Calculated properties

LDA (VWN) gives PdAg2Cu3Sn2 (Pm, No. 6) ([010], [001] shear strain component = +3%) a theoretical band gap of 0.00 eV.
WC gives L12 Pt3Sn a theoretical band gap of 0.00 eV.
HSE06 hybrid DFT predicts that ScLu2AlO6 (R3, No. 146) has a theoretical band gap of 6.45 eV.
DFT-LDA predicts that BiSbSeTe2 (P21/m) (-1.2% uniaxial strain along [100]) has a theoretical band gap of 0.00 eV.
r2SCAN meta-GGA gives ordered Sc0.5In0.5N (R-3m, No. 166) (uniaxial strain ∥ [0001]: -2.25%) a theoretical band gap of 2.39 eV.
PBE0 predicts that ordered Ba0.5Ca0.5TiO3 (Fm-3m, No. 225) has a theoretical band gap of 4.05 eV.
r²SCAN+D4 gives ordered In0.5Ga0.5Sb0.75P0.25 (R3m, No. 160) a theoretical band gap of 0.00 eV.
HSE06@PBE predicts that rubidium aluminate (Fd-3m, No. 227) has a theoretical band gap of 5.05 eV.
HSE06 hybrid DFT predicts that ordered SrZr0.5Ti0.5O3 (Amm2, No. 38) has a theoretical band gap of 3.86 eV.
RPBE predicts that CoRh (P4/mmm, No. 123) (pressurized to 6 GPa) has a theoretical band gap of 0.00 eV.
optB88-vdW gives ordered Hf0.5Zr0.5N (C2/m, No. 12) (+3% strain along [100], no Poisson relaxation) a theoretical band gap of 0.00 eV.
r2SCAN meta-GGA gives MnFeNi2 (I-4m2, No. 119) ((001)-plane biaxial strain: +2.4%) (remark: not the ground state) a theoretical band gap of 0.00 eV.
PBE0 predicts that hafnium dioxide (I41/amd, No. 141) (same cell size and shape as TiO2) has a theoretical band gap of 6.90 eV. Experimentally, unstrained HfO2 (monoclinic, P21/c) has a band gap of 6.0 eV (approximate).
HSE06@PBE predicts that Mg2HgZn3Te6 (P3m1, No. 156) has a theoretical band gap of 1.35 eV.
HSE06 hybrid DFT predicts that ordered Rb0.5Li0.5BaCl3 (P4/mmm, No. 123) (pressurized to 3 GPa) has a theoretical band gap of 5.05 eV.
LDA (VWN) predicts that Ru7Pt (Im-3m) has a theoretical band gap of 0.00 eV.
DFT-LDA predicts that In5GaN6 (P3m1, No. 156) (remark: doubtful: so small a gap may close between the k-points) has a theoretical band gap of 0.04 eV.
WC gives NbMoO5 (I4mm, No. 107) a theoretical band gap of 0.00 eV.
optB88-vdW gives stannic selenide (P63/mmc, No. 194) a theoretical band gap of 0.00 eV. Experiment gives SnSe2 (trigonal, P-3m1) a band gap of 0.97 eV.
DFT-LDA gives Sc4CuAgAl2 (P4/mmm, No. 123) (+2% equibiaxial strain in (001), other strain components zero) a theoretical band gap of 0.00 eV.
DFT (PBEsol) gives SnGe3 (R3m) (+0.5% biaxial strain in the (0001) plane) a theoretical band gap of 0.00 eV.
r2SCAN meta-GGA gives barium yttrium niobate (Fm-3m, No. 225) a theoretical band gap of 3.48 eV. Measurements on Ba2YNbO6 (Fm-3m) find a band gap of 3.8 eV (powder, diffuse reflectance).
r2SCAN meta-GGA predicts that a 2D form of HfTaS2Te2 (isotropic in-plane strain of -0.5%) has a theoretical band gap of 0.00 eV.
DFT-LDA gives ordered In0.5Al0.5P0.25Sb0.75 (R3m, No. 160) a theoretical band gap of 0.00 eV.